Calculated properties

Ag2 K1 P1 S4 in I$\bar{4}$2m, at the r²SCAN equilibrium geometry; evGW0; calculated E$_{g}$^dir 3.43 eV
Nowotny–Juza lithium zinc nitride, at the r²SCAN equilibrium geometry; an optimally tuned hybrid with spin-orbit coupling; calculated E$_{g}$^dir 1.97 eV; vs measured: band gap = 1.91 eV (at an unstated temperature)
kagome-staircase nickel orthovanadate; PBE0; calculated E$_{g}$^dir 4.93 eV; vs measured: band gap = 2.29 eV (Kagome staircase, single crystal, 300 K, optical absorption)
orthorhombic PdS2 in Pbca; BEEF-vdW; calculated E$_{g}$^dir 1.18 eV
Ba3 Cl1 In1 S4 in I4/mcm; HSEsol; calculated E$_{g}$^dir 3.93 eV
KEuGeS4 in P21; r2SCANh; calculated E$_{g}$^dir 0.59 eV; vs measured: band gap = 1.71 eV
periclase (magnesium oxide), at the r²SCAN equilibrium geometry; HSE06 with spin-orbit coupling; calculated E$_{g}$^dir 6.53 eV; vs measured: band gap = 7.8 eV
almandine (Fe$_{3}$Al$_{2}$Si$_{3}$O$_{12}$); HSE06+D3 (remark: D3 may have made this false); calculated E$_{g}$^dir 3.86 eV